DFT results

HSE06 hybrid DFT predicts that orthorhombic AgCNS (-2% biaxial strain parallel to (001)) has a computed band gap of 3.47 eV. In experiments on AgCNS (C2/c), the band gap is 3.4 eV (powder, nanostructure, diffuse reflectance). DFT-LDA gives CaBaLi$_{2}$As$_{2}$ in P$\bar{3}$m1, trigonal (fixed Li$_{2}$BaCaP$_{2}$ cell) a computed band gap of 0.34 eV. r2SCAN+D3(BJ) predicts that N$_{2}$SeS$_{2}$O$_{2}$ in C2/c, monoclinic (at a pressure of 2 GPa) has a computed band gap of 1.46 eV. optB88-vdW gives hexagonal CdS a computed band gap of 0.99 eV. As measured, it has a band gap of 2.42 eV (bulk). evGW@r2SCAN gives monoclinic ordered AgInSe0.5S0.5Te in #5 a computed band gap of 0.95 eV. DFT-LDA predicts that Ir2ZnAl in Fm-3m has a computed band gap of 0.00 eV. LAK gives AlGaSrS$_{4}$ in P4/nbm, tetragonal a computed band gap of 3.50 eV. HSE06 hybrid DFT predicts that IrSe2 in P42/mnm has a computed band gap of 0.00 eV. In the lab, IrSe2 (orthorhombic, Pnma) shows an optical gap of 1.0 eV (polycrystal, p-type, approximate value). HSE06 hybrid DFT predicts that Hf$_{2}$ZrSSe$_{5}$ in P3m1, trigonal (at a pressure of 0.5 GPa) has a computed band gap of 1.08 eV. HSE06 hybrid DFT gives MnFeAuAl3 in I4/mmm (remark: doubtful: it relaxed to a cell whose proportions differ from the given one's by over 8%) a computed band gap of 0.00 eV. LDA (VWN) gives As$_{2}$S$_{2}$Se in R3m, rhombohedral a computed band gap of 0.60 eV. Experiment gives As2S2Se (amorphous) an optical gap of 1.79 eV (298 K, photon energy where absorption coefficient is about 8 cm-1, optical transmission). AM05 gives K$_{2}$RbCsI$_{4}$ in P2/m, monoclinic a computed band gap of 3.91 eV.